{"formula": "rhombohedral InGaCuO4", "sg": "R3m", "case": "+1% [0001] uniaxial strain", "xc": "DFT (PBEsol)", "magnetic moment per atom [μB per atom]": 0.1}
{"formula": "V3Co2NiSi3", "sg": "P3m1", "xc": "DFT (PBE)", "magnetic moment per atom [μB per atom]": 0.1}
{"formula": "HfCrNbN3", "sg": "I4mm", "xc": "DFT (PBE)", "magnetic moment per atom [μB per atom]": 0.4}
{"formula": "orthorhombic SrCrSi2O7", "sg": "Cmcm", "xc": "r2SCAN meta-GGA", "magnetic moment per atom [μB per atom]": 0.0}
{"formula": "orthorhombic Fe3C", "sg": "Pnma", "xc": "revPBE", "magnetic moment per atom [μB per atom]": 1.4, "measured": "saturation moment per atom 1.2 μB (cementite, 291 K, average per Fe atom at 18 C)"}
{"formula": "L12 PtFe3", "xc": "DFT (PBEsol)", "magnetic moment per atom [μB per atom]": 2.2, "measured": "saturation moment per atom 2.15 μB"}
{"formula": "C14 Laves phase NbFe2", "sg": "P63/mmc", "case": "under biaxial strain of -1% in the (0001) plane", "xc": "DFT (PBE)", "magnetic moment per atom [μB per atom]": 0.6}
{"formula": "tetragonal La2TiFeO6", "sg": "P4/mmm", "xc": "revPBE", "magnetic moment per atom [μB per atom]": 0.3}
{"formula": "triclinic SnB2CrO6", "sg": "P-1", "xc": "PBE+U", "magnetic moment per atom [μB per atom]": 0.0}
{"formula": "tetragonal Fe2Co3Cu3", "sg": "P4mm", "xc": "DFT (PBEsol)", "magnetic moment per atom [μB per atom]": 1.2}
{"formula": "orthorhombic AgNiO2", "sg": "Cmcm", "xc": "r2SCAN meta-GGA", "magnetic moment per atom [μB per atom]": 0.0}
{"formula": "cubic CaRuO3", "xc": "DFT (PBE)", "remark": "not the ground state; doubtful", "magnetic moment per atom [μB per atom]": 0.3}
{"formula": "cubic MnTe", "sg": "Fm-3m", "case": "under biaxial strain of +1.5% in the (111) plane", "xc": "DFT (PBEsol)", "remark": "not the ground state", "magnetic moment per atom [μB per atom]": 2.1}
{"formula": "cubic perovskite CsMnF3", "case": "using the CsCdF3 cell parameters", "xc": "DFT (PBE)", "magnetic moment per atom [μB per atom]": 1.0}
{"formula": "rhombohedral LuVB2O6", "sg": "R-3", "xc": "r2SCAN meta-GGA", "magnetic moment per atom [μB per atom]": 0.2}
{"formula": "tetragonal Co2Pd", "sg": "I4/mmm", "xc": "r2SCAN meta-GGA", "magnetic moment per atom [μB per atom]": 1.4}
{"formula": "MoSnO4", "sg": "Cmmm", "case": "+3.6% shear strain between [010] and [100]", "xc": "DFT (PBE)", "magnetic moment per atom [μB per atom]": 0.0}
{"formula": "tetragonal AlNi", "sg": "P4/mmm", "case": "using the AlCu cell parameters", "xc": "r2SCAN meta-GGA", "magnetic moment per atom [μB per atom]": 0.0}
{"formula": "Ni2PClBr2", "case": "sheet, +3% uniaxial strain in its plane, at right angles to a shortest lattice vector, other dimensions held", "xc": "RPBE", "magnetic moment per atom [μB per atom]": 0.2}
{"formula": "hexagonal ordered MnSb0.5As0.5", "sg": "P-6m2", "xc": "DFT (PBE)", "magnetic moment per atom [μB per atom]": 1.5}
{"formula": "AgNdO2", "sg": "I41/amd", "xc": "PBE+D3(BJ)+U", "magnetic moment per atom [μB per atom]": 0.7}
{"formula": "SrTi2HfO6", "sg": "R32", "xc": "r2SCAN meta-GGA", "magnetic moment per atom [μB per atom]": 0.2}
{"formula": "LaCoO3", "sg": "Imma", "case": "spins ferromagnetic", "xc": "LDA (VWN)", "magnetic moment per atom [μB per atom]": 0.3, "measured": "LaCoO3 (perovskite, pseudocubic): saturation moment per atom 0.7 μB (10 K, per Co, at 25 kOe in plane; epitaxial film, tensile-strained on SrTiO3/Si(100), SQUID magnetometry)"}
{"formula": "rhombohedral MnPd", "sg": "R-3m", "xc": "DFT (PBE)", "remark": "not the ground state", "magnetic moment per atom [μB per atom]": 2.1}